{"compound": "Cu2NiSn", "space_group": "F-43m", "system": "at 10 GPa", "method": "PET-OMat-S (machine-learned potential)", "volume [Å³/atom]": 13.0, "experimental value": "Cu2NiSn (Fm-3m) at ambient pressure: volume = 13.26 Å³/atom (diffraction)"}
{"compound": "monoclinic TaW3Si8", "space_group": "C2/m", "method": "MACE-MPA-0 (machine-learned potential)", "volume [Å³/atom]": 13.7}
{"compound": "rhombohedral CrAuO2", "space_group": "R-3m", "system": "at 10 GPa", "method": "PET-OMat-S (machine-learned potential)", "volume [Å³/atom]": 11.9}
{"compound": "rhombohedral Li2BiNbO6", "space_group": "R-3", "method": "PW91", "volume [Å³/atom]": 11.6}
{"compound": "hexagonal NbMo3S8", "space_group": "P-6m2", "system": "ε_biax = -1.5% in the (0001) plane", "method": "PBE+D3(BJ)", "volume [Å³/atom]": 17.1}
{"compound": "rhombohedral Cd2SeTe", "space_group": "R3m", "method": "bond-order (force field)", "volume [Å³/atom]": 30.7}
{"compound": "monoclinic InGaAlAs3", "space_group": "Cm", "system": "+0.5% axial strain in the [001] direction", "method": "GFN1-xTB (tight binding)", "volume [Å³/atom]": 23.6}
{"compound": "tetragonal SrRuN2", "space_group": "P4/nmm", "method": "PET-MAD-S 1.6 (machine-learned potential)", "volume [Å³/atom]": 14.5}
{"compound": "orthorhombic CrSnS4", "space_group": "Cmmm", "method": "PET-OMat-S (machine-learned potential)", "volume [Å³/atom]": 20.8}
{"compound": "tetragonal elemental barium (Ba)", "space_group": "I4/mmm", "method": "DFT (r2SCAN)", "volume [Å³/atom]": 64.8, "experimental value": "Ba (Im-3m): volume = 63.44 Å³/atom (300 K, diffraction)"}
{"compound": "hexagonal Ru2B3", "space_group": "P63/mmc", "system": "ε_biax = +1% in the (10-10) plane", "method": "DFT (LDA)", "volume [Å³/atom]": 9.2, "experimental value": "unstrained Ru2B3 (P63/mmc): volume = 9.36 Å³/atom (diffraction)"}
{"compound": "tetragonal TiHfCN", "space_group": "P4/mmm", "system": "+1.6% axial strain in the [001] direction", "method": "PET-OMAD-S (machine-learned potential)", "volume [Å³/atom]": 11.0}